Q: What does r²SCAN give for InGaBAlP4 in Pm (-2.4% uniaxial strain along [001])?
A: The lowest optical phonon at the zone centre (negative if imaginary) is 67.64 cm⁻¹.

Task: estimate the r²SCAN result for Ga6N2P3As in P3m1.
Answer: volume 17.6 Å³ per atom

Task: estimate the PBEsol result for Rb2Ba2AsSb in P4mm (remark: doubtful).
Answer: hole mass (harmonic mean over directions) 1.083 m_e

Task: estimate the SCAN result for L12 Pt3Mn (biaxial ε_∥ = -1%, (111) plane).
Answer: volume 14.2 Å³ per atom
In experiments on unstrained Pt3Mn (Pm-3m), the volume is 14.83 Å³/atom (diffraction).

Task: estimate the PBEsol result for AlAgSe2 in P-4m2 (biaxial ε_∥ = -1.2%, (001) plane).
Answer: energy relative to the unstrained cell 1.584 meV/atom and mean in-plane stress, positive in tension -0.740 GPa

Q: What does PET-OMat-S+D3(BJ) (machine-learned potential) give for Cu2ThK2S4 in C2/m (under 3 GPa) (remark: without LO-TO splitting)?
A: The highest zone-center phonon frequency is 327 cm⁻¹.

Q: What does HSE06 give for NaSe in C2/m?
A: The calculated smallest direct gap is 1.762 eV.

Task: estimate the PBEsol result for PbGe2Si2 in R3m.
Answer: density of states within about 0.2 eV of the Fermi level 0.091 states/eV per atom, shear modulus (Hill average) 35.36 GPa, Young's modulus (Hill average) 88.77 GPa, elastic constant C11 110.3 GPa, elastic constant C12 38.91 GPa and elastic constant C13 30.79 GPa